First-principles data

TaNbCr4 (F-43m), Mn substituting for Ta, 1 in 4
functional: r2SCAN
remark: doubtful: it includes the strain energy of another functional's geometry
substitution energy: 0.64 eV

TaWMoP3 (P3m1), neutral Ta-on-W antisite, 24-atom cell
functional: optB88-vdW
density of states within about 0.4 eV of the Fermi level: 0.402 states/eV per atom

zinc blende TeZn, (110)-oriented surface, 8.7 Å slab
functional: PET-MAD-S 1.6 (machine-learned potential)
surface energy: 0.35 J/m²
measured: surface energy 0.56 J/m² ((110) face, fracture energy, fracture experiments)

Fe-Co-Pt-Ni compound FeCoPtNi (Cm)
functional: PBEsol
density: 12.82 g/cm³
mean distance to the nearest neighbour: 2.506 Å
lattice constant a: 5.127 Å
lattice constant b: 8.266 Å
lattice constant c: 5.142 Å
β of the conventional cell: 118.8 °

GaAlO3 (gallium aluminum oxide) (Cc), (010)-oriented surface, 8.4 Å slab
functional: PBE
ionization potential: 7.01 eV

Si2CGe (R3m)
functional: rSCAN
density of states within about 0.4 eV of the Fermi level: 0.180 states/eV per atom

Al2CoO4 spinel
functional: r2SCAN
largest spin moment on one atom: 2.431 μB
measured: ordered moment 2.4 μB (spinel, powder, for Co, 1.6 K, zero-field 59Co NMR with measured hyperfine coupling)

In2GaAlSb4 (indium gallium aluminum antimonide) (I-42m)
functional: PET-MAD-S 1.6 (machine-learned potential)
energy of formation: -0.23 eV per atom